theta-Al$_2$O$_3$ in C2/m, #12, -1% biaxial strain parallel to (001) / rigid-ion Morse (force field) / strain-induced change in total energy 1.709 meV/atom / mean in-plane stress σ$_∥$ (positive = tensile) -2.989 GPa
trigonal C$_8$Mo$_3$Si$_5$ in P3m1, #156, (10$\bar{1}$0) plane strained biaxially by +2%, remaining dimensions unchanged / PW91 / electronic DOS in a window of about ±0.4 eV centered on the Fermi energy 0.414 states/eV per atom
HoMn2Fe4Cd6 in Immm / GGA-PBE / volume 18 Å3/atom
orthorhombic B$_2$Ba$_3$P$_4$ in P2$_1$2$_1$2$_1$, #19 / GGA-PBE (remark: doubtful: it includes the strain energy of another functional's geometry) / E$_{form}$ -0.7 eV/atom
orthorhombic ordered Sn$_{0.5}$Si$_{0.5}$Se$_2$ in Cmmm, #65 / GGA-PBE / electronic DOS in a window of about ±0.2 eV centered on the Fermi energy 0.296 states/eV per atom
wurtzite FLi / PBE+D3 / volume 10 Å3/atom; vs experiment: FLi (Fm-3m): volume 8.17 Å³/atom (diffraction)
SnMoS5 in Pmn21 / GGA-PBEsol / volumetric mass density 3.293 g/cm³ / mean nearest-neighbour (NN) spacing 2.246 Å / unit-cell parameter a 4.710 Å / unit cell dimension b 4.701 Å / length of lattice vector c 17.08 Å
orthorhombic F$_4$MnOSr in Fdd2, #43 / PBE+U / magnetization M 0.4 μB/atom
orthorhombic Al$_2$As$_2$Ga$_2$PSb in Aem2, #39 / WC / computed E$_g$ (direct) 0.733 eV
trigonal CrMoS$_2$Se$_2$ in P3m1, #156, -2.4% biaxial strain parallel to (0001) / rev-vdW-DF2 / effective mass of electrons 1.50 m₀
trigonal GeMgN$_2$ in P3m1, #156, sheared by +2.25% between the [1$\bar{1}$00] and [0001] axes / r²SCAN / strain-induced change in total energy 1.143 meV/atom / shear stress 1.367 GPa
orthorhombic LaMnSi$_2$ in Cmcm, #63 / GGA-PBEsol / longest La–neighbour distance in the first coordination sphere 3.299 Å
orthorhombic OSTa in Cmmm, #65 / LAK (remark: doubtful: it includes the strain energy of another functional's geometry) / E$_{form}$ -1.9 eV/atom
Ge3SSeTe in I4mm / GGA-PBEsol / unit-cell parameter a 3.985 Å / length of lattice vector c 17.09 Å / volumetric mass density 5.588 g/cm³ / mean nearest-neighbour (NN) spacing 2.600 Å
tetragonal Co$_2$FeMn in I$\bar{4}$m2, #119, in the unit cell of MnFePt$_2$ / r²SCAN+rVV10 / magnetization M 0.9 μB/atom
monoclinic O$_8$Ta$_2$TiY in C2, #5 / GGA-PBEsol / volumetric mass density 7.730 g/cm³ / mean nearest-neighbour (NN) spacing 1.955 Å / unit-cell parameter a 6.749 Å / unit cell dimension b 10.60 Å / length of lattice vector c 4.956 Å / interaxial angle β in the conventional cell 130.6 deg
ScTaO4 in P-4m2, on the lattice of AlTaO4 / GGA-PBEsol / mean nearest-neighbour (NN) spacing 1.989 Å / mean distance d$_{avg}$ of the 4 nearest atoms from the Sc site 2.023 Å
Y3Pt2Ga9 in Immm / GGA-PBE / volume 19 Å3/atom
tetragonal Ba$_2$Cu$_3$O$_8$Y in P4/mmm, #123, external pressure of 4 GPa / r²SCAN / electronic DOS in a window of about ±0.4 eV centered on the Fermi energy 0.427 states/eV per atom
tetragonal LaOCl in P4/nmm, +4.5% biaxial strain in the (100) plane / GGA-PBE (remark: without LO-TO splitting) / maximum zone-center phonon frequency (no LO-TO splitting) 445 1/cm
β-Ge$_2$Hg$_3$K$_2$S$_8$, +1.5% axial strain in the [100] direction / GGA-PBEsol / unit-cell parameter a 9.761 Å / unit cell dimension b 8.267 Å / length of lattice vector c 9.649 Å / volumetric mass density 4.627 g/cm³ / mean nearest-neighbour (NN) spacing 2.387 Å / minimum first-shell coordination distance d$_{min}$ of S 2.181 Å; vs experiment: Ge2Hg3K2S8 (C2): a = 9.595, b = 8.361, c = 9.664 Å (single crystal, 293 K, single-crystal X-ray diffraction, on the paper's own axes); unstrained Ge2Hg3K2S8 (α, orthorhombic, Aea2): density 4.674 g/cm³ (X-ray density)
NbMo3S8 in P-6m2, -1.5% uniaxial strain along [0001] / LDA / electronic DOS in a window of about ±0.4 eV centered on the Fermi energy 0.191 states/eV per atom
gamma-TiCu in P4/nmm, -0.75% biaxial strain in the (110) plane / GGA-PBEsol / electronic DOS in a window of about ±0.2 eV centered on the Fermi energy 0.590 states/eV per atom / average electron speed at the Fermi level 3.858 10⁵ m/s / strain-induced change in total energy 1.494 meV/atom / mean in-plane stress σ$_∥$ (positive = tensile) -2.171 GPa
WTaS2Te2 in Pm / PET-MAD-S 1.6 (machine-learned potential) (remark: doubtful: it includes the strain energy of another functional's geometry) / E$_{form}$ -0.6 eV/atom